First-principles data

Formula & Symmetry & Case & measured & Theory & Mean atomic volume [Å³ per atom] \\
\hline
ScCo$_{3}$B$_{2}$ & #191 & +1% uniaxial strain along [11-20] & unstrained ScCo3B2 (P6/mmm): volume 10.23 Å³/atom (diffraction) & DFT (PBEsol) & 10.0 \\